Simulation summary

Task: estimate the PBE0 result for the cesium cadmium gold sulfide CsCdAuS2 in Cmme.
Answer: calculated band gap 3.8 eV
Experimentally, CsCdAuS2 (orthorhombic) has a band gap of 3.06 eV.

Task: estimate the mTASK result for 1T-ZrSe2 in P-3m1 (on the r2SCAN+rVV10 structure).
Answer: calculated band gap 1.2 eV
Measurements on ZrSe2 (P-3m1) find a band gap of 1.1 eV (1T).

Task: estimate the rVV10 result for GaGd4SbS9 in Aea2.
Answer: calculated band gap 1.4 eV
In experiments on GaGd4SbS9 (Aea2), the band gap is 2.41 eV (orthorhombic).

Task: estimate the PBE0 result for bixbyite-type Tm2S3 (remark: 4f levels left out).
Answer: calculated band gap 3.9 eV
Experimentally, Tm2S3 (cubic) has a band gap of 2.43 eV.

Q: What does r2SCAN0 give for PbCsI2Br in Pnma?
A: The calculated band gap is 3.2 eV.

Q: What does PBE0 give for AlSb in F-43m (on the r2SCAN+rVV10 structure)?
A: The calculated band gap is 2.4 eV.
As measured, it has a band gap of 1.6 eV (sphalerite, 298 K).

Q: What does DD-RSH-CAM with spin-orbit coupling give for chalcopyrite GaAgS2 in I-42d (structure relaxed at the r²SCAN level)?
A: The calculated band gap is 2.8 eV.
In the lab, it shows a band gap of 2.7 eV (77 K, photoluminescence excitation).

Q: What does HSE06+D3 give for szomolnokite (FeSO4·H2O) in C2/c (remark: D3 may have made this false)?
A: The calculated band gap is 4.3 eV.